Calculated properties

crystal  space group  system  method  remark  result  measured
CdZnS2  P-4m2  -  PBE  -  atomic volume 22.9 Å³/atom  -
Cu2ScAlO4  C2/m  -0.5% uniaxial strain along [010]  PBEsol  -  atomic volume 11.3 Å³/atom  -
TiWCN  P3  at 2.5 GPa  PET-OMat-S (machine-learned potential)  -  atomic volume 10.8 Å³/atom  -
MgNiSc4O8  F-43m  -  PET-OMat-S (machine-learned potential)  -  isotropic aggregate VP 7.773 km/s; aggregate shear-wave velocity VS 4.118 km/s; Debye temperature derived from elastic moduli 594.5 K  -
MgVF5  C2/c  -  r2SCAN  -  net magnetic moment μ 0.29 μB per atom  -
lanthanum lutetium oxide  P3m1  under biaxial strain of -1.6% in the (0001) plane  SCAN  -  E_strain 6.245 meV/atom; mean in-plane stress σ∥ (positive = tensile) -4.894 GPa  -
TiSiCSn  R3m  -  PBE  doubtful: it includes the strain energy of another functional's geometry  formation enthalpy 0.35 eV/atom  -
Ti3Ru5  Im-3m  -  SevenNet-l3i5 (machine-learned potential)  -  lowest zone-centre optic mode frequency (negative when imaginary) 75.18 cm⁻¹  -
HfMoCo2Si2  Pmc21  under biaxial strain of +1.5% in the (001) plane  WC  -  electronic density of states near the Fermi level (within about 0.4 eV) 0.621 states/eV per atom  -
Ga4Al2N3P3  P3m1  at 3 GPa  PBE  -  calculated energy band gap 0.00 eV  -
FeBi2Se4  -  sheet, +1.5% biaxial strain in its plane  revPBE  -  net magnetic moment μ 0.57 μB per atom  -
TaMoN2I2  P-6m2  -  PBE  -  electronic density of states near the Fermi level (within about 0.2 eV) 0.695 states/eV per atom  -
InGaAl2N4  Pm  -  PBE  -  direction-averaged hole mass mh (harmonic mean) 0.561 mₑ  -
CuCo2O4  Fd-3m  -0.8% biaxial strain in the (001) plane  PBE  -  maximum site-projected spin moment 0.268 Bohr magnetons; E_strain 0.677 meV/atom; mean in-plane stress σ∥ (positive = tensile) -1.374 GPa  -
MgCd2Zn5Se8  P3m1  -  SevenNet-0 (machine-learned potential)  -  lowest zone-centre optic mode frequency (negative when imaginary) 18.06 cm⁻¹  -
CuAu-I ordered InGaAs2  P-4m2  -  HSE06  -  calculated energy band gap 0.76 eV  Ga0.5In0.5As (alloy): band gap 0.8 eV (polycrystal, 100 K, direct, n = 5e16 to 2.5e18 cm-3, photoconductivity)
In2Ga3P5  R3m  under biaxial strain of -0.75% in the (0001) plane  PBEsol  -  direction-averaged hole mass mh (harmonic mean) 0.189 mₑ; E_strain 1.301 meV/atom; mean in-plane stress σ∥ (positive = tensile) -1.237 GPa  -
RbAu4In2  I4/mcm  +0.8% uniaxial deformation along [001]  r2SCAN  -  lattice parameter a 8.952 Å; unit-cell edge length c 8.331 Å; ρ 10.97 g/cc; mean nearest-neighbour distance 2.866 Å; minimum first-shell distance around In 2.795 Å; longest In–X distance (X = first-shell neighbor) 2.963 Å  unstrained RbAu4In2 (I4/mcm): a = 8.835, c = 8.274 Å (293 K, diffraction)
B1 vanadium monocarbide  -  -  PBEsol  without LO-TO splitting  maximum zone-center phonon frequency (no LO-TO splitting) 576 cm⁻¹  -
CaTi2SnO6  Fm-3m  -  SevenNet-l3i5 (machine-learned potential)  -  formation enthalpy -2.62 eV/atom  -
Ge3Si3N8  P-6  +1.5% biaxial strain parallel to (0001), zero out-of-plane strain  PET-OMat-S+D3(BJ) (machine-learned potential)  -  E_strain 7.776 meV/atom; mean in-plane stress σ∥ (positive = tensile) 7.089 GPa  -
Ba2Cr2MnO8  C2/m  -  PBE+U  -  formation enthalpy -2.42 eV/atom  -
Chevrel-phase LiMo6Se8  R-3  -3% biaxial strain in the (0001) plane  PBEsol  -  lattice parameter a 9.223 Å; unit-cell edge length c 11.57 Å; ρ 7.097 g/cc; mean nearest-neighbour distance 2.528 Å; minimum first-shell distance around Se 2.516 Å; longest Se–X distance (X = first-shell neighbor) 2.632 Å  -
tetragonal BTO  P4mm  under biaxial strain of +0.8% in the (110) plane  PET-OMat-S+D3(BJ) (machine-learned potential)  -  atomic volume 13.3 Å³/atom  unstrained BaTiO3 (P4mm): volume 12.81 Å³/atom (298 K, diffraction)